Formula & Space group & System & lab value & Theory & Remark & Result \\
\hline
PbTiI6 & R3 & - & - & MS2 & doubtful: it includes the strain energy of another functional's geometry & formation energy from the elements -0.8 eV per atom \\
beta-MnB & - & - & saturation moment per atom 0.96 μB & LDA (VWN) & - & magnetic moment per atom 0.8 μB/atom \\
lead hafnium titanium oxide Pb₂HfTiO₆ & Amm2 & - & - & SevenNet-0 (machine-learned potential) & - & lowest optical phonon frequency at Γ (imaginary shown as negative) -30.47 1/cm \\
ScAlN2 & P3m1 & - & - & vdW-DF2 & - & theoretical minimum direct band gap 3.077 eV \\
Tl₂As₂SnS₆ & P3̄ & - & a = 6.706 Å (single crystal, 293 K, single-crystal X-ray diffraction), density 5.24 g/cm³ (erniggliite, X-ray density) & DFT (PBE) & - & length of lattice vector a 6.765 Å; c-axis lattice parameter 7.499 Å; crystal density 4.859 g/cm3; nearest-neighbor distance averaged over all atoms 2.480 Å \\
Ga3P2As & Imm2 & on the lattice of In3P2As & - & DFT (PBEsol) & - & bulk modulus 21 GPa \\
La2Mg17 & R-3m & - & - & PET-OMat-S (machine-learned potential) & - & lowest optical phonon frequency at Γ (imaginary shown as negative) 61.52 1/cm \\
SrCaScTcO6 & F-43m & - & - & DFT (PBEsol) & - & formation energy from the elements -2.7 eV per atom \\
hafnium zirconium oxide HfZrO₄ & P2₁/c & - & - & WC & - & theoretical minimum direct band gap 3.705 eV \\
Ni₂Pd₂SiGe₃ & Pm & - & - & MACE-MPA-0 (machine-learned potential) & - & atomic volume 15 A^3/atom \\
Co₃Pd intermetallic & P3̄m1 & - & - & DFT (PBE) & - & magnetic moment per atom 1.3 μB/atom \\
Sc₄Ir₇Co intermetallic & C2/m & - & - & BLYP & - & DOS near EF (about ±0.4 eV) 0.807 states/eV per atom \\
Zn₄Te₂SSe & C2 & C2 configuration & - & AM05 & - & formation energy from the elements -0.5 eV per atom \\
ThSbTe & P4/nmm & - & - & PET-OMat-S (machine-learned potential) & - & formation energy from the elements -1.0 eV per atom \\
SnGeO₂ & P4/nmm & +4.5% biaxial strain parallel to (001) & - & r2SCAN+rVV10 & without LO-TO splitting & highest Γ-point phonon frequency 510 1/cm \\
Zn₂Co₆BN & P4/mmm & - & - & r2SCAN meta-GGA & - & DOS near EF (about ±0.2 eV) 0.498 states/eV per atom; degree of spin polarisation around EF -48.89 %; largest on-site spin moment 1.479 μB \\